First-principles data

Within vdW-DF-C09, tetradymite-type Sb2SeTe2 (biaxial ε_∥ = -0.8%, (0001) plane) (remark: without LO-TO splitting) is found to have a highest zone-center phonon of 188 cm⁻¹. As measured, unstrained Sb2SeTe2 (rhombohedral tetradymite-type, R-3m) has a highest zone-centre phonon of 168 cm⁻¹ (300 K, polarised micro-Raman).
Within r2SCAN+D3(BJ), Cu2InAlO4 (P-3m1) is found to have a volume of 11.6 Å³ per atom.
Within GGA-PBE, ordered KBr0.5I0.5 (P4/mmm) is found to have a lowest optical phonon at the zone centre (negative if imaginary) of 26.58 cm⁻¹ and a mean electronic relative permittivity of 3.026.
Within PBE+U, MnFeCO4 (Pnma) is found to have a lattice constant a of 9.639 Å, a lattice constant b of 3.541 Å and a lattice constant c of 9.443 Å.
YSi2VO8 (I-4m2) was studied in mBJ, where its hole mass (harmonic mean over directions) equals 3.237 m_e.
Fe2InSb (P-6m2) was studied in SevenNet-l3i5 (machine-learned potential), where its volume equals 18.3 Å³ per atom.
hexagonal Pd2Ge (P-62m) (biaxial ε_∥ = +4.5%, (10-10) plane) was studied in WC, where its density of states within about 0.2 eV of the Fermi level equals 0.242 states/eV per atom.
Within LDA, zinc-blende FeO (remark: not the ground state) is found to have a density of states within about 0.2 eV of the Fermi level of 0.845 states/eV per atom, a mean Fermi velocity of 1.740 10⁵ m/s, a spin polarisation near the Fermi level of -93.63 % and a largest spin moment on one atom of 3.646 μB. As measured, FeO (Fm-3m) has an ordered moment of 4.03 μB (for Fe, for the composition Fe₀.₉₉O, at 8 K, by neutron diffraction, on a powder).
Within PET-OMAD-S (machine-learned potential), TiNbRu2 (Pmma) (biaxial ε_∥ = +2%, (001) plane) is found to have a volume of 15.1 Å³ per atom.
CsSn2AsBr2 (P-6m2) was studied in r²SCAN, where its shear modulus (Hill average) equals 12.13 GPa, its Young's modulus (Hill average) equals 32.09 GPa, its elastic constant C11 equals 38.36 GPa, its elastic constant C12 equals 23.66 GPa, its elastic constant C13 equals 22.56 GPa and its elastic constant C33 equals 61.32 GPa.
Within GGA-PBE, Co2RuAl (Fm-3m) is found to have a formation energy of -0.15 eV per atom.
NaNbO3 (Amm2) was studied in HSE06@PBE, where its calculated band gap equals 3.95 eV. In the lab, NaNbO3 (Pbcm) shows a band gap of 3.48 eV.
Ga5AlN6 (P3m1) (biaxial ε_∥ = -1.2%, (0001) plane) was studied in HSE06@PBE, where its calculated band gap equals 3.54 eV.
K2PdC2 (P-3m1) was studied in GGA-PBEsol, where its elastic constant C33 equals 281.8 GPa, its elastic constant C44 equals 5.89 GPa and its Poisson's ratio (Hill average) equals 0.308.
Within GGA-PBE, WMo6 (Fmmm) ((001) in-plane biaxial strain of +2.25%, no out-of-plane cell relaxation) is found to have a density of states within about 0.2 eV of the Fermi level of 0.572 states/eV per atom.
Cr2SbTe (P-6m2) (biaxial ε_∥ = +1.2%, (0001) plane) was studied in AM05, where its density of states within about 0.2 eV of the Fermi level equals 0.604 states/eV per atom, its mean Fermi velocity equals 4.115 10⁵ m/s, its spin polarisation near the Fermi level equals 30.01 %, its largest spin moment on one atom equals 2.870 μB, its energy relative to the unstrained cell equals 2.781 meV/atom and its mean in-plane stress, positive in tension equals 1.835 GPa.